First-principles data

[r2SCAN] La2ZrS5 [No. 62]: volume = 22.2 Å^3/atom [experimental value: volume = 21.71 Å³/atom (100 K, diffraction)]
[r2SCAN+rVV10] NdSb2 (neodymium diantimonide) [No. 64]: volume = 29.3 Å^3/atom
[HSE06+D3] Y2HfO5 [No. 63]: volume = 15.2 Å^3/atom
[HSE06+D3] B1 lead(II) selenide: volume = 27.9 Å^3/atom [experimental value: volume = 28.45 Å³/atom (120 K, diffraction)]